Computed values

Calculations on Ca4SeSF4 (Cmmm) with PBE0 yield a GH of 23.35 GPa, a VRH-averaged elastic modulus E of 62.58 GPa, a highest zone-center phonon frequency of the computed cell of 405.0 1/cm, a ΔH_mix relative to Ca2SeF2 (I4/mmm) and Ca2SF2 (I4/mmm) of 3.278 meV per atom, a νH of 0.340 and a longitudinal wave speed cL in a polycrystal of 5.346 km/s.

Calculations on MgRu2V (P4/mmm, tetragonal) with DFT (r2SCAN) yield a calculated bandgap energy of 0.00 eV.

With DFT (r2SCAN), we obtain for BaHgSe2 (Amm2, orthorhombic) (ε_[100] = +1%, uniaxial) (remark: without LO-TO splitting) a top zone-centre optical mode of 237 1/cm.

Calculations on PtN2O2 (R-3m) (+3% biaxial strain in the (0001) plane) with HSE06+D3 yield a volume of 14.3 Å³/atom.

Measurements on unstrained GeMn3 (Pm-3m) find an ordered moment of 0.87 μB (powder, for Mn, saturation magnetisation per Mn). With DFT (PBEsol), we obtain for L12 GeMn3 (Pm-3m, cubic) (ε_[001] = +1.2%, uniaxial) a density of states N(E) averaged over approximately EF ± 0.2 eV of 1.124 states/eV per atom, a mean Fermi velocity ⟨vF⟩ of 1.867 10⁵ m/s, a spin polarization near the Fermi level of 62.21 %, a maximum local spin moment of 1.701 Bohr magnetons, an elastic strain energy of 0.381 meV per atom and a uniaxial stress (+ tensile, − compressive) of 0.978 GPa.

Calculations on Y4Au3Cd (P4/mmm) with PET-MAD-S 1.6 (machine-learned potential) yield a bulk modulus B of 77 GPa.

With DFT (PBEsol), we obtain for HgK2Se4Sn (I-42m, tetragonal) (biaxial ε∥ = -1.5%, (001) plane) (remark: without LO-TO splitting) a top zone-centre optical mode of 234 1/cm.

With SevenNet-l3i5 (machine-learned potential), we obtain for CuGaGe2O6 (R3, rhombohedral) a GH of 53.39 GPa, a VRH-averaged elastic modulus E of 142.6 GPa, a C11 of 286.9 GPa, a C12 of 127.6 GPa, a C13 of 70.59 GPa and a C33 of 217.2 GPa.

With DFT (r2SCAN), we obtain for Ca2STe3Th (Amm2, orthorhombic) an effective mass of electrons of 0.54 m_0.

With DFT (r2SCAN), we obtain for AsBaPd (P-6m2, hexagonal) an in-plane ρλ product of 12.87 10⁻¹⁶ Ω m² and a c-axis resistivity–mean free path product of 103.8 10⁻¹⁶ Ω m².

With DFT (PBEsol), we obtain for CdCsLiS2 (I-4m2, tetragonal) a θD from the mean sound velocity of 226.3 K.

Calculations on HgGeF6 (R-3) with DFT (r2SCAN) yield a volume of 13.4 Å³/atom.